Simulation summary

With PET-OMat-S (machine-learned potential), we obtain for AuAgZn6 in R-3m a V/N of 15.6 Å3/atom.
With LAK, we obtain for orthorhombic sodium magnesium selenide (Na₂MgSe₂) in Ibam, no. 72 (+2.4% uniaxial strain along [001]) a me* of 0.26 m_0.
With DFT (PBEsol), we obtain for tetragonal WSi₂ (+2% biaxial strain in the (001) plane, other dimensions held) a mean density of states in a window of roughly ±0.2 eV centred on EF of 0.088 states/eV per atom, a strain-induced change in total energy of 17.81 meV atom⁻¹ and a mean in-plane stress (negative in compression) of 10.28 GPa.
With DFT (PBE), we obtain for B2 LiMg in Pm3̄m, no. 221 (at 1.5 GPa) a mean density of states in a window of roughly ±0.2 eV centred on EF of 0.408 states/eV per atom and a mean carrier speed at the Fermi energy of 9.237 10⁵ m/s.
With PBE+D3(BJ), we obtain for NbMo3S8 in Imm2 (+2.4% biaxial strain in the (010) plane, other dimensions held) a mean nearest-neighbour distance of 2.426 Å, a shortest Nb–neighbor distance in the first coordination shell of 2.451 Å and a maximum distance from Nb to its first-shell neighbors of 2.466 Å.
With DFT (PBEsol), we obtain for cubic CdSO₄ in F4̄3m, no. 216 (at 1.5 GPa) a V/N of 23.2 Å3/atom. Measurements on CdSO4 (Pmn21) at ambient pressure find a volume of 12.12 Å³/atom (diffraction).
Calculations on tetragonal tungsten selenide (WSe₃) in P4/mbm, no. 127 with PET-OMAD-S (machine-learned potential) (remark: without LO-TO splitting) yield a highest-frequency Γ mode without LO–TO splitting of 346 cm⁻¹.
With SevenNet-l3i5 (machine-learned potential), we obtain for monoclinic ruthenium nickel silicide (RuNi₃Si₄) in Pm, no. 6 a Hill-averaged shear modulus GH of 54.75 GPa, a Young's modulus (Voigt–Reuss–Hill average) of 148.8 GPa, a ν (Hill average) of 0.359, a polycrystalline longitudinal sound velocity of 6.246 km/s, a transverse acoustic velocity vT in polycrystalline form of 2.929 km/s and an elastic Debye temperature θD of 421.1 K.
With SCAN, we obtain for monoclinic TaNb₃Si₃Ge in Pm, no. 6 a mean density of states in a window of roughly ±0.2 eV centred on EF of 0.370 states/eV per atom.
With PBE+U, we obtain for triclinic vanadium tin oxide (V₇SnO₁₂) in P1, no. 1 a lattice constant a of 6.534 Å, a cell length b of 6.539 Å and a c-axis lattice parameter of 6.564 Å.
Calculations on tetragonal rubidium hafnium oxide (Rb₂Hf₂O₅) in P4/mmm, no. 123 with DFT (LDA) yield a V/N of 15.5 Å3/atom.
Calculations on cubic samarium nickel phosphide (Sm₆Ni₁₆P₇) in Fm3̄m, no. 225 with DFT (PBE) yield a lattice constant a of 11.74 Å.
Calculations on trigonal ordered Mg₀.₅Cd₀.₅S in P3m1, no. 156 (+3% uniaxial strain along [11-20]) with DFT (PBE) yield an average transverse strain of -1.072 %.
Calculations on cubic ordered CdSe₀.₇₅S₀.₂₅ in P4̄3m, no. 215 with DFT (PBEsol) (remark: without LO-TO splitting) yield a highest-frequency Γ mode without LO–TO splitting of 258 cm⁻¹.
Calculations on rhombohedral yttrium scandium gallium nitride (Y₂ScGaN₄) in R3̄m, no. 166 (on the lattice of Y2ScInN4) with HSE06+D3(BJ)-ATM yield a calculated bandgap energy of 1.71 eV.
With DFT (LDA), we obtain for tetragonal Na₂Ge₂Cl₃Br₃ in P4̄m2, no. 115 (remark: doubtful: the gap is so narrow that the bands may be crossed or inverted) a calculated direct band gap of 0.054 eV.
With DFT (PBE), we obtain for a 2D form of manganese bromide (MnBr₂) (+0.5% biaxial strain in its plane) an IP of 6.05 eV.
With HSEsol, we obtain for cubic double perovskite Ba₂FeMoO₆ a net spin moment of 0.40 Bohr magnetons per atom. Experimentally, it has a saturation moment per atom of 0.3 μB (double perovskite, polycrystal, high-field value, low temperature, SQUID magnetometry).
Calculations on tetragonal titanium niobium oxide (TiNbO₄) in P4̄m2, no. 115 with revPBE (remark: doubtful: it includes the strain energy of another functional's geometry) yield an E_form of -2.47 eV atom⁻¹.
With DFT (LDA), we obtain for hexagonal WMoS₂Te₂ in P6̄m2, no. 187 a compression modulus of 61 GPa.
Calculations on a 2D form of ordered ZrS₀.₂₅Se₁.₇₅ (+3% biaxial strain in its plane) with WC yield an EA of 5.13 eV.
Calculations on ZnGeP2 in Pna21 with PBE+D3 yield a V/N of 20.4 Å3/atom. In the lab, ZnGeP2 (I-42d) shows a volume of 20.05 Å³/atom (diffraction).
Calculations on GaAlSb2 in P-4m2 with PBE+D3(BJ) (remark: without LO-TO splitting) yield a highest-frequency Γ mode without LO–TO splitting of 329 cm⁻¹.
With WC, we obtain for hexagonal intermetallic PtAg in P6̄m2, no. 187 (+1.5% uniaxial strain along [0001]) a V/N of 15.9 Å3/atom.
With DFT (PBE), we obtain for Mg2Cd3SeTe4 in Cm (+1.5% uniaxial strain along [010]) a V/N of 34.1 Å3/atom.
With DFT (r2SCAN), we obtain for tetragonal strontium vanadium tantalum oxide (Sr₂VTaO₆) in I4/m, no. 87 a highest spin magnetic moment among all atomic sites of 1.770 Bohr magnetons.
With DFT (PBE), we obtain for cubic perovskite CsHgF₃ (+1.2% biaxial strain in the (001) plane) a calculated bandgap energy of 0.60 eV.
Calculations on Hf3SnO8 in I-42m with DFT (PBE) (remark: without LO-TO splitting) yield a highest-frequency Γ mode without LO–TO splitting of 687 cm⁻¹.
Calculations on monoclinic lanthanum lithium gallium oxide (LaLi₂GaO₄) in C2/m, no. 12 (at 10 GPa) with SevenNet-l3i5 (machine-learned potential) yield a V/N of 11.4 Å3/atom.
With optB86b-vdW, we obtain for B2 MnPt in Pm3̄m, no. 221 (remark: not the ground state) a mean density of states in a window of roughly ±0.2 eV centred on EF of 0.610 states/eV per atom, a mean carrier speed at the Fermi energy of 5.771 10⁵ m/s, a DOS spin polarization near EF of -42.49 % and a highest spin magnetic moment among all atomic sites of 3.841 Bohr magnetons. As measured, MnPt (ordered) has an ordered moment of 4.3 μB (for Mn, neutron diffraction).
Calculations on tetragonal magnesium tin oxide (MgSnO₂) in P4mm, no. 99 with DFT (LDA) yield an E_form of -2.00 eV atom⁻¹.
With PET-OMat-S (machine-learned potential), we obtain for WCrO6 in P4/mmm (remark: without LO-TO splitting) a highest-frequency Γ mode without LO–TO splitting of 692 cm⁻¹.